Calculated properties

BaGa4Se7 in Pc was studied in DFT-r2SCAN, where its volume equals 26.9 Å³ per atom. Experiment gives it a volume of 26.01 Å³/atom (93 K, diffraction).

Hf₄SrSe₈ in R3̄m was studied in DFT-r2SCAN, where its volume equals 27.9 Å³ per atom.

Within DFT-r2SCAN, PdLaKO₃ in C2/m is found to have a volume of 16.0 Å³ per atom. Measurements on it find a volume of 15.97 Å³/atom (294 K, diffraction).

Within r2SCAN+rVV10, GaSr₃Ge₃ in Imm2 is found to have a volume of 26.8 Å³ per atom.

Within DFT-r2SCAN, ReHf₁₅O₃₂ in P1 is found to have a volume of 11.2 Å³ per atom.

Rh₃Cr₂ in I4/mmm was studied in DFT-r2SCAN, where its volume equals 13.5 Å³ per atom.

Within r2SCAN+rVV10, zinc-blende CdS in F4̄3m is found to have a volume of 25.0 Å³ per atom. When it is measured, the volume is 24.81 Å³/atom (diffraction).

Within r2SCAN+rVV10, KSnAs in P63mc is found to have a volume of 31.0 Å³ per atom. In the lab, it shows a volume of 31.13 Å³/atom (diffraction).

Within r2SCAN+rVV10, SnPb₃K₈Cl₁₆ in C2/m is found to have a volume of 30.4 Å³ per atom.

Within DFT-HSE06, TaZnO₃ in P1̄ is found to have a volume of 13.8 Å³ per atom.

Within r2SCAN+rVV10, SiS₂ in P2₁/c is found to have a volume of 22.9 Å³ per atom. Measurements on SiS2 (I-42d) find a volume of 21.34 Å³/atom (diffraction).

Ag8Cd3Zn12BeGa8S32 in P1 was studied in r2SCANh, where its volume equals 20.9 Å³ per atom.